crystal, space group, method, result, measured
naquite (iron monosilicide), -, DFT (PBEsol), K_0 239 GPa, "bulk modulus 172 GPa (B20, powder, X-ray diffraction in multianvil apparatus)"
Ag12Ir11SbS24, P-3m1, r²SCANh, calculated E_gap 0.2 eV, -